First-principles data

At the hybrid DFT (HSE06) level, Cu2MgSiTe4 (I-42m) shows an atomic volume of 28.0 Å^3/atom. According to r2SCAN+rVV10, Sr3Hf2O7 (Ccce) has an atomic volume of 14.4 Å^3/atom. At the DFT (r2SCAN) level, KIr2O6 (P-31m) shows an atomic volume of 15.3 Å^3/atom. At the DFT (r2SCAN) level, MgScAlO4 (R3m) shows an atomic volume of 10.8 Å^3/atom. According to DFT (r2SCAN), CdInAsS (Pmn21) has an atomic volume of 26.9 Å^3/atom. At the DFT (r2SCAN) level, olivine-type Mg2GeS4 shows an atomic volume of 20.5 Å^3/atom. At the DFT (r2SCAN) level, LiSr3Pd (P-1) shows an atomic volume of 36.5 Å^3/atom. According to DFT (r2SCAN), MoCr2MnAl2 (P4mm) has an atomic volume of 14.0 Å^3/atom. At the DFT (r2SCAN) level, Cu24Ti4OsMo3Se32 (I-42m) shows an atomic volume of 22.0 Å^3/atom. At the r2SCAN+U level, MgCoAs2O7 (P21/c) shows an atomic volume of 12.2 Å^3/atom. According to revTPSS, Ti2Ni3Cu3 (R32) has an atomic volume of 12.0 Å^3/atom. At the hybrid DFT (HSE06) level, BeCdGe2P4 (I-4) shows an atomic volume of 19.9 Å^3/atom. At the r2SCAN+rVV10 level, KNa2GdI6 (C2) shows an atomic volume of 42.0 Å^3/atom. Measurements on Sn2P2S6 (P21/c) find a volume of 22.66 Å³/atom (diffraction). At the DFT (r2SCAN) level, paraelectric tin thiohypodiphosphate shows an atomic volume of 24.0 Å^3/atom. At the r2SCAN+rVV10 level, Cd8Zn23PtTe32 (P-42m) (NM calculation) shows an atomic volume of 29.6 Å^3/atom. According to r2SCAN+rVV10, Cu2CdIn2Se5 (Cm) has an atomic volume of 25.1 Å^3/atom.